Simulation summary

Experiment gives unstrained AgSc (Pm-3m) a volume of 19.86 Å³/atom (diffraction). PBEsol gives B2 AgSc in #221 (biaxially strained by -1% in the (001) plane) a volume of 19.3 Å³/atom.
LDA gives K2NiF4-type Sr2FeO4 (parallel spins) a volume of 12.2 Å³/atom.
When C4H10N4O2 (P-1) at ambient pressure is measured, the volume is 8.77 Å³/atom (295 K, diffraction). rVV10 predicts that triclinic C4H10N4O2 in #2 (at a pressure of 4 GPa) (remark: doubtful: the cell isn't fully relaxed) has a volume of 7.1 Å³/atom.
When La2Si2O7 (P-1) is measured, the volume is 13.17 Å³/atom (diffraction). MACE-MPA-0 (machine-learned potential) predicts that cubic La2Si2O7 in #227 has a volume of 11.5 Å³/atom.
r2SCAN gives monoclinic Mg3Nb2O8 in #12 (uniaxially strained by -1% along [100]) a volume of 11.7 Å³/atom.
MACE-MPA-0 (machine-learned potential) predicts that famatinite-type Cu3AsSe4 (biaxially strained by +0.5% in the (110) plane) has a volume of 22.4 Å³/atom.
When TaCo2 (Fd-3m) is measured, the volume is 12.59 Å³/atom (diffraction). EAM (force field) gives TaCo2 in C2/m a volume of 12.8 Å³/atom.
Experiment gives TaSe2 (P63/mmc) a volume of 21.75 Å³/atom (diffraction). rev-vdW-DF2 gives TaSe2 in P-6m2 a volume of 21.9 Å³/atom.
r²SCAN+SOC predicts that tetragonal Pt4Cd3Al in #139 has a volume of 16.3 Å³/atom.
LDA predicts that monoclinic AuAsSe in #11 (at a pressure of 4.5 GPa) has a volume of 19.1 Å³/atom.
rVV10 predicts that rhombohedral C4F6 in #166 (at a pressure of 6 GPa) has a volume of 10.5 Å³/atom.
r²SCAN+rVV10 gives rhombohedral BiGaAs2 in #160 a volume of 27.0 Å³/atom.